Simulation summary

Au1 Zr1 (space group Cmcm) was studied in GGA-PBEsol, where its volume equals 19.7 Å³ per atom.
Co1 Mn1 Se2 (space group P-4m2) was studied in LDA (VWN) (remark: doubtful), where its density of states within about 0.2 eV of the Fermi energy equals 1.082 states/eV per atom, its average Fermi velocity equals 1.539 10⁵ m/s, its spin polarization near E_F equals -22.99 % and its max. atomic spin moment m_s equals 2.302 μB.
Within HSE06 hybrid DFT, BaAs2 (space group C2/c) is found to have a calculated band gap of 0.00 eV.
Within BEEF-vdW, Cs1 H1 K1 Sb1 (space group P3m1) is found to have an elastic stiffness constant C11 of 16.41 GPa, an elastic stiffness constant C12 of 6.79 GPa, an elastic stiffness constant C13 of 2.09 GPa, an elastic stiffness constant C33 of 10.25 GPa and an elastic stiffness constant C44 of 0.84 GPa.
Measurements on unstrained B1 Mg3 N3 (P63/mmc) find a volume of 12.46 Å³/atom (diffraction). B1 Mg3 N3 (space group P4/mmm) (uniaxial strain ∥ [001]: +2.4%) was studied in GGA-PBEsol, where its volume equals 10.8 Å³ per atom.
Within DFT-LDA, TiRhAl2 (space group P-6m2) is found to have a volume of 14.7 Å³ per atom.
Within r2SCAN+D3(BJ), Zn4Si (space group I-42m) is found to have a formation energy per atom of 0.32 eV per atom.
Br2 Cl1 F4 I1 Na4 (space group Amm2) was studied in GGA-PBEsol, where its electron effective mass m* equals 1.59 m_e.
B1 N3 Sc2 (space group C2/m) was studied in r2SCAN+D3(BJ)-ATM, where its calculated band gap equals 0.00 eV.
Within HSE06 hybrid DFT, Ir1 Ru1 W2 (space group I4/mmm) is found to have a calculated band gap of 0.00 eV.
Al1 As4 Ga1 In2 (space group P-4m2) was studied in DFT-LDA, where its volume equals 24.6 Å³ per atom.
Within r2SCAN meta-GGA, Ag1 In1 S5 Zn3 (space group P1) (P = 3 GPa) (remark: without LO-TO splitting) is found to have a highest optical phonon frequency at Γ of 364 cm⁻¹.
ordered Mg0.5Zn0.5O (space group P4/mmm) (uniaxial strain ∥ [110]: +0.5%) was studied in PBEsol+D3(BJ), where its volume equals 9.4 Å³ per atom.
Within MACE-MPA-0 (machine-learned potential), Cu2Sb-type MnAlGe (space group P4/nmm) (-2% (110) biaxial strain) is found to have an E_strain of 9.201 meV per atom and an average in-plane stress (σ_xx + σ_yy)/2 (tensile > 0) of -5.150 GPa.
Within r2SCAN+SOC, Ag1 Ba2 Ca6 Zn3 (space group I4mm) (remark: doubtful: it includes the strain energy of another functional's geometry) is found to have a ΔH_mix relative to BaCa3Zn2 (P4mm) and BaCa3Ag2 (P4mm) of 1.088 meV per atom.
As2 Cs2 Hg1 Na2 (space group R-3m) was studied in GGA-PBEsol, where its elastic stiffness constant C13 equals 10.65 GPa, its elastic stiffness constant C33 equals 26.06 GPa, its elastic stiffness constant C44 equals 2.67 GPa and its longitudinal acoustic velocity (polycrystalline average) equals 2.210 km s⁻¹.